Computed values

We ran GGA-PBE on O$_{3}$PbTi [Amm2] (remark: without LO-TO splitting) and found that its highest zone-center phonon is 593 cm-1. In the lab, O3PbTi (tetragonal perovskite, P4mm) shows a highest zone-centre phonon of 626.8 cm⁻¹ (ceramic, 300 K, unpolarised Raman).
We ran rev-vdW-DF2 on W2S3Te [P3m1] (-1% uniaxial strain along [1-100]) and found that its electron effective mass is 0.45 m_e.
We ran GFN1-xTB (tight binding) on GeSi$_{9}$ [I$\bar{4}$m2] (remark: doubtful) and found that its electron effective mass is 0.35 m_e.
We ran r²SCAN on As3N5 [Imm2] (-2.4% biaxial strain in the (100) plane) and found that its longest distance from As to its first shell of neighbours is 1.879 Å and its strain normal to the (100) plane is 0.230 %.
When YScTa2O8 [P2] (+0.8% biaxial strain in the (001) plane) is calculated with SevenNet-l3i5 (machine-learned potential), the volume is 12.7 Å³/atom.
We ran GFN1-xTB (tight binding) on MoNbS$_{3}$ [P2$_{1}$/m] (+0.75% shear, axes [001] and [010]) and found that its density of states within about 0.2 eV of the Fermi level is 0.409 states/eV per atom, its energy relative to the unstrained cell is 0.110 meV/atom and its shear stress is 0.294 GPa.
We ran GGA-PBEsol on BiCa$_{2}$O$_{6}$Ta [P4/mmm] and found that its density of states within about 0.2 eV of the Fermi level is 0.111 states/eV per atom.
We ran GGA-PBEsol on O$_{4}$SiTi [Cmmm] (in the unit cell of SnSiO$_{4}$) (remark: without LO-TO splitting) and found that its highest zone-center phonon is 753 cm-1.
When MoS$_{2}$Se$_{2}$W [P3m1] (+1.2% biaxial strain parallel to (0001)) is calculated with SevenNet-l3i5+D3(BJ) (machine-learned potential) (remark: without LO-TO splitting), the highest zone-center phonon is 417 cm-1.
When As$_{2}$AuGaZn [P2/m] is calculated with LDA, the density of states within about 0.2 eV of the Fermi level is 0.306 states/eV per atom.
We ran CHGNet 0.3.0 (machine-learned potential) on MgZn [P6$_{3}$/mmc] (+2% biaxial strain parallel to (0001)) and found that its energy relative to the unstrained cell is 1.931 meV/atom and its mean in-plane stress, positive in tension is 0.841 GPa.
We ran GGA-PBEsol on AuSbSe2 [R3m] and found that its calculated band gap is 0.00 eV.